First-principles data

At the DFT (r2SCAN) level, Be5Co in F-43m shows a V/N of 8.0 Å³/atom.
According to DFT (PBEsol), CHf3N3Zr in I4mm has a V/N of 11.7 Å³/atom.
At the hybrid DFT (HSE06) level, Ni2RuTi in P4/mmm shows a V/N of 12.2 Å³/atom.
At the DFT (r2SCAN) level, KNa2O4V in I-42m (at a pressure of 7.5 GPa) shows a V/N of 13.2 Å³/atom.
According to DFT (r2SCAN), B4PAsSb2 in R3m (-1% uniaxial strain along [11-20]) has a V/N of 15.2 Å³/atom.
At the Stillinger-Weber (force field) level, Cd4SSe2Te in Amm2 shows a V/N of 28.4 Å³/atom.
Experimentally, SrO2 (I4/mmm) has a volume of 13.76 Å³/atom (diffraction). At the hybrid DFT (HSE06) level, SrO2 in Immm shows a V/N of 15.3 Å³/atom.
At the WC level, Sr2Mg2Au2Si3Ge in C2 shows a V/N of 20.6 Å³/atom.
At the r²SCAN+D3(BJ)-ATM level, AgCl3Mg in R-3 (+4.5% (0001) biaxial strain) shows a V/N of 22.5 Å³/atom.
According to rMS-RPBEl, NaSrInF6 in P312 (at 5 GPa) has a V/N of 15.6 Å³/atom.
According to DFT (r2SCAN), Na2PtP2 in Cmcm has a V/N of 21.2 Å³/atom.
According to DFT (PBEsol), Co2FeAl in Fm-3m (-1% biaxial strain in the (001) plane) has a V/N of 11.0 Å³/atom.
At the DFT (PBEsol) level, Nb3Ta4 in P6/mmm (-3.6% (0001) biaxial strain) shows a V/N of 17.2 Å³/atom.
At the SCAN level, Mo2NbTa3 in P4/mmm shows a V/N of 16.8 Å³/atom.
According to SevenNet-0 (machine-learned potential), In3IrLa in I4mm has a V/N of 25.3 Å³/atom.
At the DFT (PBEsol) level, NaLiTa2S4 in P-3m1 (-1% biaxial strain in the (0001) plane) shows a V/N of 16.1 Å³/atom.
According to DFT (PBEsol), Hf2CuIn in P4/mmm has a V/N of 18.5 Å³/atom.
According to SevenNet-0 (machine-learned potential), LaNiO2 in P4/mmm (-3% biaxial strain in the (100) plane) has a V/N of 12.9 Å³/atom.
At the hybrid DFT (HSE06) level, Ni3PdC in Pm-3m shows a V/N of 10.6 Å³/atom.
According to PET-OMat-S (machine-learned potential), CCoV2 in R3m has a V/N of 10.9 Å³/atom.
At the DFT (PBEsol) level, As4Ba3Mg2Sr in Cm shows a V/N of 30.6 Å³/atom.
According to DFT (r2SCAN), HgZn3S3Te in P3m1 has a V/N of 23.0 Å³/atom.
According to DFT (LDA), TaMnIrAl in F-43m (+1.5% uniaxial strain along [111]) has a V/N of 13.6 Å³/atom.
According to DFT (PBEsol), CaHfO3 in R-3 has a V/N of 13.3 Å³/atom.